First-principles data

compound & symmetry & case & functional & result & experiment \\
\hline
hcp Y & - & - & DFT-r2SCAN & V/N 33.7 Å^3/atom & volume 33.01 Å³/atom (diffraction) \\
monoclinic PbTe$_3$ & P2$_1$/m, #11 & - & DFT-HSE06 & theoretical E$_g$ (direct) 0.62 eV & - \\
orthorhombic FeB$_2$ & Pnma, #62 & temperature: 300, mass of: B, mass: 26.5 & Boltzmann equation in r²SCAN, with B's mass set to 26.5 & coherence fraction κ$_C$/(κ$_P$ + κ$_C$) at 300 K from r2SCAN BTE calculations with one element's mass modified 0.94 %; four-phonon scattering fraction for heat-carrying modes at 300 K from the Boltzmann transport equation with r2SCAN and an altered atomic mass for one element 5.2 %; Λ$_{50}$ at 300 K (phonon BTE, r2SCAN, mass of one element changed) 48.1 nm; lattice thermal conductivity along the a axis at 300 K from the Boltzmann transport equation in r2SCAN with the atomic mass of one element changed 31.43 W/(m·K); κ$_L$ along b at 300 K (r2SCAN, phonon BTE, modified mass for one element) 38.60 W/(m·K); lattice thermal conductivity along the c axis at 300 K (BTE, r2SCAN, one element's mass modified) 33.30 W/(m·K) & - \\
scheelite ZrGeO$_4$ & - & - & strained cells' stresses (r²SCAN) & longitudinal modulus used as AMSET input 358 GPa & - \\
orthorhombic Hf$_3$C$_2$N & Immm, #71 & - & DFT-PBEsol & enthalpy of formation -1.35 eV per atom & - \\
trigonal KCdZn$_2$(BO$_3$)$_2$F & P-31c, #163 & - & the Bethe-Salpeter equation for an X-ray absorption spectrum (on r²SCAN's bands) & BSE absorption cross-section at the first O K-edge peak 2.15 Mb & - \\
orthorhombic CuMnVO$_4$ & Cmcm, #63 & element: Mn & r²SCAN+U (U by linear response) & r2SCAN+U band gap (own U, no V) 1.66 eV & - \\
cubic BaPdGe & P2$_1$3, #198 & - & DFT-r2SCAN & V/N 26.3 Å^3/atom & - \\
orthorhombic BaYCuS$_3$ & Cmcm, #63 & temperature: 300, mass of: Y, mass: 45.0 & Boltzmann equation in the hybrid HSE06, with Y's mass set to 45 & HSE06 Boltzmann-transport mean phonon thermal conductivity at 300 K with mass substitution on one element 2.31 W/(m·K); phonon thermal conductivity κ$_{ph}$ in the best heat-conducting direction at 300 K from HSE06 Boltzmann transport, with the mass of one atomic species altered 3.33 W/(m·K); smallest eigenvalue of κ$_{lat}$ (HSE06, phonon BTE, T = 300 K, one element's mass altered) 1.72 W/(m·K); lattice thermal conductivity anisotropy ratio κ$_{max}$/κ$_{min}$ at 300 K (BTE, HSE06, one element's mass changed) 1.94; mean lattice thermal conductivity κ$_l$ at 300 K from HSE06 Boltzmann transport, with all elements monoisotopic and one assigned a different mass 2.33 W/(m·K); mean frequency-normalised phonon broadening at 300 K from HSE06 Boltzmann transport with one element's atomic mass artificially changed 2.71 % & - \\
orthorhombic Y$_4$CuS$_3$ & Cmmm, #65 & - & Boltzmann equation in r²SCAN & relative coherence contribution to the lattice thermal conductivity at 300 K (BTE, r2SCAN) 1.05 %; r2SCAN BTE mode-averaged phonon linewidth normalized by frequency at 300 K 0.85 % & - \\
LaSnSbO6 & P312 & - & DFT-r2SCAN & lattice contribution to the thermal conductivity along a at 300 K (Boltzmann transport, r2SCAN functional) 9.42 W/(m·K); lattice contribution to the thermal conductivity along b at 300 K (Boltzmann transport, r2SCAN meta-GGA) 9.42 W/(m·K); lattice contribution to the c-axis thermal conductivity at 300 K from Boltzmann transport theory at the r2SCAN level 6.41 W/(m·K); phonon MFP at 50% of cumulative κ$_L$ at 300 K from the Boltzmann transport equation with r2SCAN 31.2 nm; κ$_L$ (avg., isotopically pure, 300 K, r2SCAN-BTE) 8.47 W/(m·K); four-phonon scattering rate of heat-carrying phonons normalized to their total rate at 300 K (Boltzmann equation, r2SCAN functional) 4.0 % & - \\
triclinic In$_3$AsS$_6$(001) slab & P-1, #2 & - & r²SCAN+rVV10 & surface energy per unit area 0.34 J m-2 & - \\
orthorhombic SbSe$_2$(122) slab & Cmc2$_1$, #36 & - & r²SCAN+rVV10 & surface energy per unit area 0.36 J m-2 & - \\
monoclinic Y$_4$Pd$_2$InGe$_4$(40-1) slab & C2/m, #12 & - & DFT-r2SCAN & surface energy per unit area 1.26 J m-2 & - \\
monoclinic LiOH·H$_2$O & C2/m, #12 & - & the Bethe-Salpeter equation (on r²SCAN's bands) & BSE-calculated electron–hole binding energy of the lowest-lying spin-singlet exciton 1.403 eV; singlet–triplet exchange splitting of the lowest exciton 337.4 meV; oscillator strength of the first bright exciton along its strongest polarization direction 6.6 per nm³; total oscillator strength of the first bright excitonic transition 2.20 per nm³; energy of the first non-dark singlet exciton relative to the lowest singlet 0.000 meV; energy of the first bright exciton relative to the lowest singlet exciton 0.000 meV & - \\
orthorhombic NbNiSi & Pnma, #62 & spin-orbit: if heavy & r²SCAN with the coupling to phonons & γ (r2SCAN, with SOC correction if any) 6.89 mJ/(mol K²) & - \\